DFT results

| crystal | space group | case | functional | remark | result | measured |
|---|---|---|---|---|---|---|
| InGa3Sb4 | Pmm2 | - | SevenNet-0 (machine-learned potential) | - | heat of formation -0.13 eV per atom | - |
| hexagonal LiBC | P-6m2 | - | PBEsol+D3(BJ) | without LO-TO splitting | highest phonon wavenumber at q = 0 (without LO–TO splitting) 1211 1/cm | LiBC (hexagonal, ordered B-C layers, P63/mmc): highest zone-centre phonon = 1180 cm⁻¹ (infrared reflectivity) |
| orthorhombic NbW2CN2 | Amm2 | - | r2SCAN meta-GGA | - | average volume per atom 10.5 Å^3/atom | - |
| tetragonal BeCd4Se5 | I-4 | - | r2SCAN meta-GGA | without LO-TO splitting | highest phonon wavenumber at q = 0 (without LO–TO splitting) 435 1/cm | - |
| tetragonal WPtCu | P4/nmm | - | DFT (PBEsol) | - | lowest optical phonon frequency at Γ (imaginary shown as negative) 53.42 1/cm; ab-plane electron-phonon resistivity at 300 K 8.708 micro-ohm cm; phonon contribution to the c-axis resistivity at 300 K 20.35 micro-ohm cm; electron-phonon mass enhancement parameter λ 0.258; electron mean free path at 300 K 13.84 nm | - |
| HfAgZn2 | Fm-3m | - | DFT (PBEsol) | - | bulk modulus B_0 123 GPa | - |
| monoclinic Zr2CuPdAl2 | C2/m | - | HSE06 hybrid DFT | - | total magnetic moment per atom 0.37 Bohr magnetons per atom | - |
| rhombohedral ordered In0.6Al0.4P0.2Sb0.8 | R3m | (0001) biaxial strain, ε = +2% | DFT (PBEsol) | - | lowest optical phonon frequency at Γ (imaginary shown as negative) 27.16 1/cm | - |
| orthorhombic ordered CdS0.5Te0.5 | Pmn2_1 | pressure: 0.5 GPa | HSE06 hybrid DFT | - | largest Cd–ligand distance in the first coordination shell 2.826 Å; volume change -1.026 % | - |
| tetragonal KInS2 | I-4m2 | - | PBEsol on HSE06 bands + SOC | - | electron mobility averaged over all directions at 300 K 106.1 cm2/V·s; mobility of electrons within the basal plane at T = 300 K 107.5 cm2/V·s; electron mobility (∥ c, 300 K) 103.3 cm2/V·s | - |
| tetragonal AgAlTe2 | I-42d | (110) in-plane biaxial strain of +1.6%, no out-of-plane cell relaxation | r2SCAN+D3(BJ) | - | computed band gap E_g 1.64 eV | unstrained AgAlTe2 (chalcopyrite, I-42d): band gap = 2.35 eV |
| trigonal BaZrP2O8 | P-3m1 | - | HSE06+BSE | - | binding energy of the lowest zero-momentum exciton 1.301 eV; energy of the first bright exciton 4.887 eV; refractive index n at 589 nm with electron-hole interaction 1.764 | - |
| Cu2ZnSnS3Se | P1 | - | PET-MAD-S 1.6 (machine-learned potential) | - | average volume per atom 20.6 Å^3/atom | - |
| tetragonal Hf3AuCu2 | P4/mmm | - | HSE06 hybrid DFT | - | average volume per atom 17.9 Å^3/atom | - |
| cubic MgLaCu2 | Fm-3m | (111) in-plane biaxial strain of +3.6%, no out-of-plane cell relaxation | HSE06 hybrid DFT | without LO-TO splitting | highest phonon wavenumber at q = 0 (without LO–TO splitting) 203 1/cm | - |
| orthorhombic GaAl2N3 | Imm2 | pressure: 3 GPa | r2SCAN meta-GGA | - | computed band gap E_g 3.88 eV | GaAl2N3 (alloy, P63mc): band gap = 4.87 eV (film, optical transmittance and reflectance) |
| orthorhombic Sr2Sb2O7 | Imma | - | DD-RSH-CAM | - | computed band gap E_g 5.14 eV | band gap = 3.86 eV (powder, UV-vis diffuse reflectance) |
| YAgO | P4/nmm | - | HSE06 hybrid DFT | - | lowest optical phonon frequency at Γ (imaginary shown as negative) 45.54 1/cm | - |
| rhombohedral ordered SnS1.75Se0.25 | R3m | pressure: 3 GPa | HSE06 hybrid DFT | - | computed direct gap E_g,dir 1.708 eV | - |
| tetragonal ordered ZnSn0.5Si0.5As2 | I-42m | (001) biaxial strain, ε = +0.8% | HSE06 hybrid DFT | - | computed direct gap E_g,dir 0.682 eV; strain-induced change in total energy 1.027 meV atom⁻¹; avg. in-plane stress (+ = tension) 0.865 GPa | - |
| rhombohedral Mg3Hg4S5Se2 | R3m | - | r2SCAN+rVV10 | - | orientationally averaged effective hole mass (harmonic average) 0.257 m₀ | - |
| zinc-blende BeS | F-43m | - | AFQMC | - | average volume per atom 14.3 Å^3/atom | - |
| orthorhombic TaRh2 | Cmcm | - | DFT (PBEsol) | - | average volume per atom 14.8 Å^3/atom | - |
| rhombohedral Cd5HgSSe5 | R3 | - | WC | - | average volume per atom 27.4 Å^3/atom | - |